Calculated properties

Calculations on Cr2 F3 O1 in C2 with r2SCAN+U yield a mean atomic volume of 11.6 Å^3/atom.
Calculations on Ge1 Mn3 Te2 in R-3m with DFT-r2SCAN yield a formation enthalpy of -0.30 eV per atom.
Calculations on Br1 Se2 in Cm with r2SCAN+D4 yield a lattice energy of 151.6 kJ mol⁻¹.
Calculations on intermetallic Fe3Co2 in Pnma with DFT-PBE yield a crystal density of 8.22 g/cm3, a formation energy ΔEcp relative to the most competing phases of 18 meV atom⁻¹, a cohesive energy per atom of 5.00 eV per atom and a total density of states (TDOS) at EF of 0.57 per eV per atom.
Calculations on MoN in Pm-3m with DFT-r2SCAN yield a magnetic moment of 0.00 μ_B/atom.
Calculations on LiLu5Ti2O12 in P-1 with r2SCANh yield a calculated E_gap of 4.68 eV.
With rev-vdW-DF2, we obtain for arsenic telluride (As2Te3) in P1 a mean atomic volume of 29.3 Å^3/atom. Measurements on As2Te3 (C2/m) find a volume of 28.47 Å³/atom (diffraction).
Calculations on the manganese indium oxide Mn3InO4 in P-43m with DFT-r2SCAN yield a crystal density of 5.13 g/cm3, a formation energy ΔEcp relative to the most competing phases of 152 meV atom⁻¹, a cohesive energy per atom of 4.60 eV per atom and a total density of states (TDOS) at EF of 0.16 per eV per atom.
Calculations on intermetallic ZrMo2Be2 in P4/mbm with DFT-r2SCAN yield a shear modulus of 110 GPa and an E-modulus of 272 GPa.
With HSEsol, we obtain for ordered Cd0.2Zn0.8Te in I-4 a mean atomic volume of 29.1 Å^3/atom.
Calculations on Ge1 Ni2 P1 Sr2 in Pnma with r2SCAN+rVV10 yield a formation enthalpy of -0.59 eV per atom.
Calculations on the vanadium selenide VSe4 in C2/c with r2SCAN+rVV10 yield a mean atomic volume of 25.6 Å^3/atom.
With DFT-r2SCAN, we obtain for intermetallic Ca3Cu3ZnAl in Cmc2_1 a formation enthalpy of -0.18 eV per atom.
With DFT-r2SCAN, we obtain for Gd2NiRh in Fm-3m a magnetic moment of 3.56 μ_B/atom.
With DFT-r2SCAN, we obtain for the barium lanthanum manganese sulfide BaLa2MnS5 in I4/mcm a formation enthalpy of -2.22 eV per atom.
Calculations on the sodium iridium palladium boride Na3Ir4Pd2B6 in C222 with DFT-r2SCAN yield a crystal density of 8.73 g/cm3, a formation energy ΔEcp relative to the most competing phases of 6 meV atom⁻¹, a cohesive energy per atom of 5.49 eV per atom and a total density of states (TDOS) at EF of 0.22 per eV per atom.
With DFT-r2SCAN, we obtain for Br6 Pb1 Te1 in R-3 a magnetic moment of 0.00 μ_B/atom.
With r2SCAN+rVV10, we obtain for CuAu-ordered copper indium sulfide in P-4m2 a magnetic moment of 0.00 μ_B/atom.
With DFT-PBE, we obtain for thallium(III) fluoride (TlF3) in Im-3 (spin-unpolarized) a formation enthalpy of -1.76 eV per atom. Experiment gives TlF3 (Pnma) a formation enthalpy of -573.2 kJ/mol (298 K).
Calculations on the nickel cobalt fluoride NiCoF6 in R-3 with DFT-HSE06 yield a largest site-resolved magnetic moment of 1.75 Bohr magnetons, a magnetization of 0.38 T and an energetic preference for ferromagnetism over the lowest-lying alternative ordering of 16 meV per magnetic atom.
With DFT-r2SCAN, we obtain for B2 Ba1 C2 in P4/mbm a formation enthalpy of -0.29 eV per atom.
With r2SCAN+rVV10, we obtain for the zinc cobalt sulfide ZnCo4S5 in R3m a formation enthalpy of -0.56 eV per atom.
With DFT-r2SCAN, we obtain for MgRuSi in P4/nmm a formation enthalpy of -0.51 eV per atom.
Calculations on the lithium lutetium oxide LiLuO2 in P2/m with PBE0 yield a formation enthalpy of -2.96 eV per atom.